Within EAM (force field), L12 Cu3Au is found to have a volume of 13.0 Å³/atom. In experiments on it, the volume is 13.08 Å³/atom (diffraction).
Within HSE06@PBE, the (110) surface of rock-salt BaSe in Fm-3m (4.7 Å film) is found to have a calculated band gap of 3.24 eV. In experiments on bulk BaSe (Fm-3m), the band gap is 3.7 eV.
Within PBE+D3, a (110) slab of rock salt barium telluride in Fm-3m, #225 (d_slab = 12.5 Å) is found to have a calculated smallest direct gap of 1.127 eV.
Mg_i[0] in ordered Mg0.4Hg0.2Zn0.4Te in Cm, #8 (30-atom supercell, elemental reference states) was studied in DFT-PBE, where its formation energy equals 0.52 eV.
Within DFT-PBEsol, a (0001) slab of hcp copper in P6_3/mmc, #194 (d_slab = 10.3 Å) is found to have a density of states within about 0.2 eV of the Fermi level of 0.353 states/eV per atom.
PdCoMn2 in P4/mmm, #123 was studied in DFT-PBEsol, where its density of states within about 0.2 eV of the Fermi level equals 0.564 states/eV per atom, its mean Fermi velocity equals 3.275 10⁵ m/s, its spin polarisation near the Fermi level equals 54.13 % and its largest spin moment on one atom equals 3.440 μB.
Within vdW-DF-C09, V_Ta[0] in ordered TaSi0.5Ge0.5 in Imm2, #44 (simulation box of 32 atoms) is found to have a density of states within about 0.4 eV of the Fermi level of 0.492 states/eV per atom.
Within DFT (LDA), the (10-10) surface of W2Mo in P-3m1 (15.4 Å film) is found to have a surface energy of 3.73 J/m2.
ordered MgSn0.5Ge0.5O3 in Cm, #8 was studied in MACE-MPA-0 (machine-learned potential), where its formation energy equals -2.13 eV/atom.
Within DFT (LDA), Al_Pb in TlPbI3 (thallium lead iodide) in Cmcm, #63 (substituted fraction x = 1/6) is found to have a calculated widest gap near the Fermi level of 1.076 eV and a calculated gap between filled and empty levels of 0.000 eV. Experimentally, undoped TlPbI3 (Cmcm) has a band gap of 2.3 eV (indirect).
A neutral Sb vacancy in half-Heusler ScNiSb in F-43m (48-atom cell) was studied in r²SCAN+rVV10, where its net spin moment of the cell equals 1 μB and its largest spin moment on one atom equals 0.053 μB.
Mo2SeTe3 in P3m1 was studied in rev-vdW-DF2, where its lattice constant a equals 3.476 Å.
IrPt in R-3m, #166 was studied in DFT-PBEsol, where its formation energy equals 0.08 eV/atom.
Cl_Se (site 2 of 4) in WSSe in P3m1, #156 (substituted fraction x = 1/12) was studied in PBE+D3(BJ), where its lattice constant a equals 3.201 Å, its lattice constant c equals 24.86 Å, its mean distance from the doped site to its 3 nearest neighbours equals 2.485 Å and its change in volume per atom equals -0.882 %.
A (100) slab of ordered Ga0.2Al0.8P in I-4, #82 (d_slab = 13.1 Å) was studied in HSE06@PBE, where its calculated smallest direct gap equals 1.692 eV.
Within DFT-PBE, Ge_Al in AlIn2AsSb2 in Imm2, #44 (-4.5% biaxial strain in the (001) plane ({001} in the parent tetragonal cell), 1/5 doping) is found to have a lattice constant a of 4.270 Å, a lattice constant b of 4.308 Å, a lattice constant c of 20.02 Å, a mean distance from the doped site to its 4 nearest neighbours of 2.638 Å and a change in volume per atom of 0.552 %.
Within TPSS, the (101) surface of rutile GeO2 in P42/mnm (7.3 Å film) is found to have an ionization energy of 7.30 eV.
Within DFT (LDA), a neutral H interstitial in tetragonal YOCl in P4/nmm (24-atom cell, from the pure elements) (remark: doubtful: it includes the strain energy of another functional's geometry) is found to have a formation energy of 3.29 eV.
Within DFT-PBEsol, Cs2P3 in Fmmm is found to have a lattice constant a of 9.351 Å, a lattice constant b of 9.886 Å and a lattice constant c of 14.99 Å. In the lab, it shows a = 9.438, b = 9.972, c = 14.999 Å (diffraction, on the paper's own axes).
A (110) slab of theta-aluminum oxide (d_slab = 11.3 Å) was studied in HSE06@PBE, where its electron affinity equals 2.40 eV. When Al2O3 (phase not stated) is measured, the electron affinity is 1 eV.
Within DFT-PBEsol, Rh3Te4 in C2/m, #12 is found to have a volume of 21.7 Å³/atom.
Within DFT-PBEsol, a (001) slab of rutile ruthenium(IV) oxide (d_slab = 7.7 Å) is found to have a work function of 4.37 eV. When RuO2 (P42/mnm) is measured, the work function is 4.8 eV.
Within DFT (r2SCAN), CoMnLaGe in R3m, #160 is found to have a net magnetic moment of 0.76 μB/atom.
Within DFT (r2SCAN), Al_i[0] in SC16 aluminum arsenide (32-atom host supercell, Al-rich regime) (remark: doubtful: it includes the strain energy of another functional's geometry) is found to have a formation energy of 3.13 eV.